First-principles data

crystal & symmetry & case & measured & theory & remark & result \\
\hline
HgGaI4 & P-1 & - & - & rVV10 & - & volume per atom 39 Å³ per atom \\
Al$_{3}$GaSb$_{3}$As & No. 25 & -0.75% isotropic strain within the (100) plane & - & SevenNet-l3i5 (machine-learned potential) & - & energy difference ΔE with respect to the unstrained lattice 0.862 meV per atom; half-trace of the in-plane stress tensor (compression negative) -0.647 GPa \\
In$_{2}$TaTi$_{3}$ & No. 123 & - & - & MACE-MPA-0 (machine-learned potential) & - & G$_{H}$ 36.65 GPa; modulus of elasticity (Hill average) 98.81 GPa; single-crystal elastic constant C11 133.2 GPa; single-crystal elastic constant C12 111.9 GPa; single-crystal elastic constant C13 92.85 GPa; single-crystal elastic constant C33 121.2 GPa \\
Zn$_{3}$PdRh$_{2}$ & No. 123 & under an applied pressure of 12 GPa & - & r²SCAN & - & volume per atom 13 Å³ per atom \\
yttrium fluoroselenide (YSeF) & No. 129 & - & - & GGA-PBEsol & doubtful & static k value 17 \\
CuBaAs & No. 187 & - & - & PET-OMat-S (machine-learned potential) & - & G$_{H}$ 30.42 GPa; modulus of elasticity (Hill average) 76.04 GPa; single-crystal elastic constant C11 103.4 GPa; single-crystal elastic constant C12 33.04 GPa; single-crystal elastic constant C13 24.48 GPa; single-crystal elastic constant C33 88.03 GPa \\
alpha-Ti & P63/mmc & - & volume 17.64 Å³/atom (diffraction) & GFN1-xTB (tight binding) & - & volume per atom 18 Å³ per atom \\
3R-silver indium oxide & - & +2.4% axial strain in the [1$\bar{1}$00] direction & unstrained AgInO2 (3-layer polytype, R-3m): highest zone-centre phonon 614 cm⁻¹ (powder, Raman) & GGA-PBEsol & without LO-TO splitting & highest-frequency Γ mode without LO–TO splitting 596 cm-1 \\
AlScCO & No. 186 & - & - & HSE06+BSE & - & index of refraction at 589 nm (excitons included) 3.018 \\
Mg$_{5}$S$_{4}$Se & No. 139 & - & - & HSE & - & formation energy -1.5 eV atom⁻¹ \\
L12 Cu$_{3}$Pd & - & under an applied pressure of 4.5 GPa & - & r²SCAN-L & - & electronic density of states near the Fermi level (within about 0.2 eV) 0.376 states/eV per atom; average Fermi velocity 7.034 10⁵ m/s \\
Zn$_{2}$MgS$_{2}$Se & No. 119 & - & - & GGA-PBEsol & - & volume per atom 21 Å³ per atom \\